First-principles data

hafnium titanium zirconium oxide (HfTiZr2O8) (space group No. 111), +3% [001] uniaxial strain by DFT-PBE → V/N 11.2 Å³/atom
Na (space group Im-3m) by DFT-PBE → V/N 37.0 Å³/atom [experiment: volume 39.49 Å³/atom (293 K, diffraction)]
MoFeSn intermetallic (space group No. 194), biaxial ε∥ = -2%, (0001) plane by PET-OMat-S (machine-learned potential) → V/N 15.4 Å³/atom
L10 NiFe (space group No. 123), pressure: 3 GPa by MACE-MPA-0 (machine-learned potential) → V/N 11.2 Å³/atom [experiment: NiFe (P4/mmm) at ambient pressure: volume 11.49 Å³/atom (diffraction)]
Ti3TaNb4Ru8 (space group P4mm), -0.5% biaxial strain in the (100) plane by DFT-r2SCAN → V/N 15.2 Å³/atom
sodium bismuth telluride (NaBiTe2) (space group No. 123) by DFT-PBE → V/N 32.3 Å³/atom
Sr3Zr2S4Te3 (space group I4mm) by DFT-PBE → V/N 31.0 Å³/atom
nickel titanium fluoride (NiTiF6) (space group No. 225) by PET-OMat-S (machine-learned potential) → V/N 14.8 Å³/atom
hafnium zirconium selenide (Hf4ZrSe10) (space group No. 164), biaxial ε∥ = -0.8%, (0001) plane by SevenNet-l3i5+D3(BJ) (machine-learned potential) → V/N 24.3 Å³/atom
PtAgCuAl intermetallic (space group No. 47), -0.5% [010] uniaxial strain by optB88-vdW → V/N 15.0 Å³/atom
barium scandium tantalum oxide (Ba2ScTaO6) (space group No. 123), biaxial ε∥ = -3.6%, (001) plane by DFT-PBE → V/N 13.7 Å³/atom
Si3Ge3N8 (space group No. 6), biaxial ε∥ = +2.25%, (010) plane by DFT-PBEsol → V/N 11.9 Å³/atom